{"compound": "FeZr3", "space_group": "Cmcm, orthorhombic", "lab value": "volume 20.09 Å³/atom (diffraction)", "method": "GGA-PBE", "atomic volume [Å³ per atom]": 20.0}
{"compound": "AlIK2O6", "space_group": "Fm-3m, cubic", "method": "GGA-PBE", "atomic volume [Å³ per atom]": 11.8}
{"compound": "PbSiO3", "space_group": "I-4", "lab value": "PbSiO3 (P2/c): volume 14.79 Å³/atom (diffraction)", "method": "r²SCAN", "atomic volume [Å³ per atom]": 17.7}
{"compound": "Nb2S", "space_group": "P4/nmm, tetragonal", "method": "r²SCAN+rVV10", "atomic volume [Å³ per atom]": 17.2}
{"compound": "Al2GdGe2", "space_group": "P-3m1, trigonal", "method": "GGA-PBE", "atomic volume [Å³ per atom]": 21.4}
{"compound": "Cl3GeK", "space_group": "P2_12_12_1, orthorhombic", "method": "r²SCAN+rVV10", "atomic volume [Å³ per atom]": 27.2}
{"compound": "BrITh", "space_group": "R3m, rhombohedral", "method": "r²SCAN+D4", "atomic volume [Å³ per atom]": 34.3}
{"compound": "Mn2O(OH)3", "space_group": "C2/m", "method": "r²SCAN+U+rVV10", "atomic volume [Å³ per atom]": 8.6}
{"compound": "GeLuRh", "space_group": "Pnma, orthorhombic", "lab value": "volume 17.73 Å³/atom (diffraction)", "method": "r²SCAN", "atomic volume [Å³ per atom]": 17.8}
{"compound": "BaBr6Sr2", "space_group": "I4/mmm, tetragonal", "method": "r²SCAN+rVV10", "atomic volume [Å³ per atom]": 34.6}
{"compound": "ILaOs", "space_group": "P-3m1, trigonal", "method": "r²SCAN+rVV10", "atomic volume [Å³ per atom]": 31.6}
{"compound": "Cu2Na2S4Ti", "space_group": "P4_2/mcm, tetragonal", "method": "r²SCAN+rVV10", "atomic volume [Å³ per atom]": 19.6}
{"compound": "C3SSnTi5", "space_group": "R3m, rhombohedral", "method": "r²SCAN", "atomic volume [Å³ per atom]": 13.0}
{"compound": "Mn3Fe2SiO8", "space_group": "P3m1", "method": "r²SCAN+U", "atomic volume [Å³ per atom]": 11.3}
{"compound": "Y3Mn2As2F7", "space_group": "Immm", "method": "r²SCAN+U", "atomic volume [Å³ per atom]": 17.9}
{"compound": "Y2Pt2Pb", "space_group": "P4/mbm", "method": "r²SCAN", "atomic volume [Å³ per atom]": 22.5}
{"compound": "BaF6Zr", "space_group": "Fm-3m, cubic", "lab value": "BaF6Zr (Cmme): volume 15.02 Å³/atom (293 K, diffraction)", "method": "r²SCAN", "atomic volume [Å³ per atom]": 24.6}
{"compound": "CuFeF4", "space_group": "C2/m", "method": "r²SCAN+U", "atomic volume [Å³ per atom]": 11.8}
{"compound": "RbSb", "space_group": "C2/m", "lab value": "RbSb (P21/c): volume 41.24 Å³/atom (293 K, diffraction)", "method": "r²SCAN+rVV10", "atomic volume [Å³ per atom]": 48.0}
{"compound": "BiCsF7In", "space_group": "Amm2, orthorhombic", "method": "HSE", "atomic volume [Å³ per atom]": 17.9}
{"compound": "AlF6LiRb2", "space_group": "R-3m, rhombohedral", "method": "r²SCAN+rVV10", "atomic volume [Å³ per atom]": 13.2}
{"compound": "CsO3V", "space_group": "Pbcm, orthorhombic", "lab value": "volume 19.11 Å³/atom (diffraction)", "method": "GGA-PBE", "atomic volume [Å³ per atom]": 22.7}
{"compound": "CrK2Mn2S4", "space_group": "Ibam, orthorhombic", "method": "r²SCAN+rVV10", "atomic volume [Å³ per atom]": 22.4}
{"compound": "KNa3Co2O6", "space_group": "P1", "method": "r²SCAN", "atomic volume [Å³ per atom]": 15.1}
{"compound": "AsHMnO3", "space_group": "P2_1, monoclinic", "method": "r²SCAN+U", "atomic volume [Å³ per atom]": 13.8}
{"compound": "Na2Be4SiP2", "space_group": "I4/mmm", "method": "r²SCAN+rVV10", "atomic volume [Å³ per atom]": 14.5}
{"compound": "AlGdLi2S4", "space_group": "I-42m, tetragonal", "method": "r²SCAN", "atomic volume [Å³ per atom]": 18.9}
{"compound": "B2Be2Y", "space_group": "I4/mmm, tetragonal", "method": "r²SCAN", "atomic volume [Å³ per atom]": 10.5}
{"compound": "Sr3Ca4Al7", "space_group": "R-3m", "method": "r²SCAN", "atomic volume [Å³ per atom]": 27.9}
{"compound": "LaMnO3", "space_group": "Im-3, cubic", "lab value": "LaMnO3 (Pnma): volume 12.14 Å³/atom (diffraction)", "method": "r²SCAN", "atomic volume [Å³ per atom]": 11.9}
{"compound": "AsCuNa2", "space_group": "Cmcm, orthorhombic", "method": "GGA-PBEsol", "atomic volume [Å³ per atom]": 20.5}
{"compound": "CaRu4P4", "space_group": "Cmmm", "method": "r²SCAN+rVV10", "atomic volume [Å³ per atom]": 16.7}